Computed values

PBE+D3(BJ) gives FeTaP$_2$I$_2$ (P-6m2, No. 187) a magnetic moment per atom of 0.24 Bohr magnetons per atom. PBE predicts that AuCuSn$_2$ (Pnnm, No. 58) (-2% [010] uniaxial strain) has a near-Fermi-level density of states (DOS, window half-width ≈ 0.2 eV) of 0.327 states/eV per atom, a strain energy E$_s$ of 1.387 meV/atom and a longitudinal stress in uniaxial tension (+) or compression (−) of -1.253 GPa. r2SCAN predicts that Mn3PtAu2Sb3 (P3m1) (on the lattice of Mn3PtNi2Sb3) has a near-Fermi-level density of states (DOS, window half-width ≈ 0.2 eV) of 0.242 states/eV per atom, a near-E$_F$ spin polarization of 9.11 % and a largest local spin magnetic moment μ$_{spin}$ of 4.079 μB. GFN1-xTB (tight binding) predicts that GeSi$_6$C$_7$ (R3m, No. 160) has a computed E$_g$^dir of 3.039 eV. revPBE+D3(BJ)+SOC predicts that Cu$_6$SeO$_5$ (P3m1, No. 156) (external pressure of 1.5 GPa) has a near-Fermi-level density of states (DOS, window half-width ≈ 0.4 eV) of 0.689 states/eV per atom. PBE predicts that VNbO4 (Imm2) (remark: doubtful) has a near-Fermi-level density of states (DOS, window half-width ≈ 0.2 eV) of 0.173 states/eV per atom, a near-E$_F$ spin polarization of 85.44 % and a largest local spin magnetic moment μ$_{spin}$ of 1.604 μB. MACE-MPA-0 (machine-learned potential) predicts that A-site-ordered spinel CuGaCr$_4$S$_8$ (+1% [111] uniaxial strain) has a cell volume per atom of 17.9 Å3/atom. LAK predicts that Pb$_2$AlBiO$_6$ (P4/mmm, No. 123) has a cell volume per atom of 13.4 Å3/atom. PBE predicts that FeCoNi6 (P4/mmm) has a cell volume per atom of 11.0 Å3/atom. In the lab, unstrained Fe3O4 (Fd-3m) shows a volume of 10.57 Å³/atom (diffraction). PBE gives magnetite (triiron tetraoxide) (Fd-3m, No. 227) (+2.4% [111] uniaxial strain) (remark: not the ground state) a cell volume per atom of 11.1 Å3/atom. PBEsol predicts that IrCuF8 (Imm2) (-2.25% uniaxial strain along [100], other dimensions held) has a largest local spin magnetic moment μ$_{spin}$ of 1.221 μB, a strain energy E$_s$ of 3.333 meV/atom and a longitudinal stress in uniaxial tension (+) or compression (−) of -2.686 GPa. HSE06 predicts that Al$_5$B$_2$N$_7$ (R3m, No. 160) has a computed E$_g$^dir of 5.178 eV. PBE+U predicts that Bi$_2$CrFeO$_6$ (R3, No. 146) has a magnetic moment per atom of 0.00 Bohr magnetons per atom. PBE gives YMnNi (Pnma) a heat of formation of -0.17 eV/atom. PBE+D3(BJ) gives CuZnS$_2$ (P-6m2, No. 187) a cell volume per atom of 18.6 Å3/atom. PBEsol predicts that Ga$_5$AlAs$_6$ (R3, No. 146) ((0001) biaxial strain, ε = +3.6%) has a strain energy E$_s$ of 27.85 meV/atom and an average in-plane normal stress (+ tensile, − compressive) of 5.089 GPa. rSCAN gives Ga3AlO6 (Cm) (+1.5% shear strain between [100] and [010]) an electron effective mass m* of 0.28 mₑ. PET-OMat-S+D3(BJ) (machine-learned potential) gives Ca2SeSO6 (Pmn2_1) (biaxial ε∥ = +2.4%, (001) plane) a strain energy E$_s$ of 2.984 meV/atom and an average in-plane normal stress (+ tensile, − compressive) of 1.401 GPa. Measurements on unstrained YCo3 (R-3m) find a saturation moment per atom of 0.3125 μB (polycrystal, 4.2 K, magnetisation isotherms to 10 T). r2SCAN gives YCo$_3$ (R-3m, No. 166) ((0001) biaxial strain, ε = -2.4%) a magnetic moment per atom of 0.95 Bohr magnetons per atom. PBE+D3(BJ) gives WMoS$_4$ (P-6m2, No. 187) ((0001) biaxial strain, ε = +1.5%) a min. optical phonon freq. at Γ (imag. as negative) of 31.49 cm⁻¹, a direction-averaged optical dielectric constant of 12.40 and a long-wavelength index of refraction (isotropic average) of 3.522. PBE gives an isolated sheet of GaSe (gallium monoselenide) (uniaxial strain ε$_{xx}$ = -0.5%, x ∥ shortest lattice vector) a mean nearest-neighbour (NN) spacing of 2.481 Å, a distance between the outermost atomic planes of 4.827 Å, a minimum first-shell coordination distance d$_{min}$ of Ga of 2.469 Å, a d$_{max}$ from Ga to its first coordination shell of 2.497 Å and an in-plane transverse strain of 0.114 %. PBE gives PtNiSi2 (Pmc21) (+3% biaxial strain in the (100) plane) a cell volume per atom of 14.1 Å3/atom. PW91 predicts that α-quartz SiO2 (P3121) (remark: doubtful) has a hole effective mass (harmonic mean over directions) of 3.362 mₑ. PET-MAD-S 1.6 (machine-learned potential) predicts that W$_3$Mo$_3$B$_2$P$_2$ (Amm2, No. 38) ((001) biaxial strain, ε = -2%) has a strain energy E$_s$ of 11.66 meV/atom and an average in-plane normal stress (+ tensile, − compressive) of -6.980 GPa.